TlRbBr₃ (P4/mmm, tetragonal) was studied in r2SCAN+rVV10, where its average volume per atom equals 34.1 Å3/atom.

Zn₂Mn₆ScGe₄ (P6/mmm, hexagonal) was studied in r2SCAN, where its calculated electronic band gap equals 0.00 eV.

Within r2SCAN+rVV10, VTl₂NaO₄ (P2₁/m, monoclinic) is found to have an average volume per atom of 16.9 Å3/atom.

KSc2F7 (Cmmm) was studied in HSE06, where its calculated smallest direct gap equals 8.40 eV.

Within r2SCAN, Cu₄Ho₃Ge₄ (Immm, orthorhombic) is found to have a density ρ of 9.13 g/cc, a formation energy with respect to competing phases of -31 meV per atom and an electronic density of states at the Fermi level N(EF) of 0.19 per eV per atom.

Within r2SCAN+rVV10, SnSc₂F₈ (Cmcm, orthorhombic) is found to have a density ρ of 3.98 g/cc, a formation energy with respect to competing phases of 29 meV per atom and a crystal binding energy relative to isolated atoms of 5.48 eV/atom.

Within r2SCAN+rVV10, Hg₂AgCsI₆ (P1, triclinic) (without spin polarization) is found to have an average volume per atom of 40.8 Å3/atom.

Within r2SCAN, BaGe₂ (barium digermanide) (P4₂/mmc, tetragonal) is found to have an average volume per atom of 28.4 Å3/atom. Measurements on BaGe2 (I41/amd) find a volume of 27.76 Å³/atom (diffraction).